First-principles data

Task: estimate the SevenNet-0 (machine-learned potential) result for rhombohedral RbErS$_{2}$ [R$\bar{3}$m, No. 166] (under uniaxial strain of +1% in the [1$\bar{1}$00] direction).
Answer: volume 27.4 Å³ per atom
When unstrained RbErS2 (R-3m) is measured, the volume is 26.67 Å³/atom (293 K, diffraction).

Task: estimate the PBEsol result for Sb2S2Se [Pnnm].
Answer: volume 26.3 Å³ per atom

Q: What does BEEF-vdW give for orthorhombic Y$_{4}$SnPTe$_{2}$ [Imma, No. 74]?
A: The volume is 28.3 Å³ per atom.

Q: What does PET-OMAD-S (machine-learned potential) give for tetragonal Al$_{4}$P$_{3}$Bi [I$\bar{4}$2m, No. 121]?
A: The volume is 22.7 Å³ per atom.

Task: estimate the PET-MAD-S 1.6 (machine-learned potential) result for cubic Pd [Im$\bar{3}$m, No. 229].
Answer: volume 15.1 Å³ per atom
Experiment gives Pd (Fm-3m) a volume of 14.71 Å³/atom (diffraction).

Q: What does rev-vdW-DF2 give for monoclinic SiP [C2/m, No. 12]?
A: The volume is 20.2 Å³ per atom.
In experiments on SiP (Cmc21), the volume is 20.64 Å³/atom (293 K, diffraction).

Q: What does r2SCAN give for In3AlN3As [Pm]?
A: The volume is 16.9 Å³ per atom.

Task: estimate the r2SCAN result for Chevrel-phase Mo$_{3}$S$_{4}$ (under uniaxial strain of -1.5% in the [1$\bar{1}$00] direction).
Answer: volume 19.2 Å³ per atom
When unstrained Mo3S4 (R-3) is measured, the volume is 18.99 Å³/atom (diffraction).

Q: What does PET-OMat-S (machine-learned potential) give for orthorhombic Ta$_{3}$BC$_{3}$ [Imm2, No. 44]?
A: The volume is 10.7 Å³ per atom.

Q: What does HSE06 give for beta-MoSi2 [P6222] (-3% uniaxial strain along [0001])?
A: The volume is 13.0 Å³ per atom.
In experiments on unstrained MoSi2 (I4/mmm), the volume is 13.42 Å³/atom (diffraction).

Q: What does PBEsol give for ZnN6 [C2] (+0.8% biaxial strain in the (010) plane)?
A: The volume is 14.1 Å³ per atom.

Q: What does PBEsol give for Ba3Tb2O5Cl2 [I4/mmm] (+2.4% biaxial strain in the (110) plane)?
A: The volume is 20.6 Å³ per atom.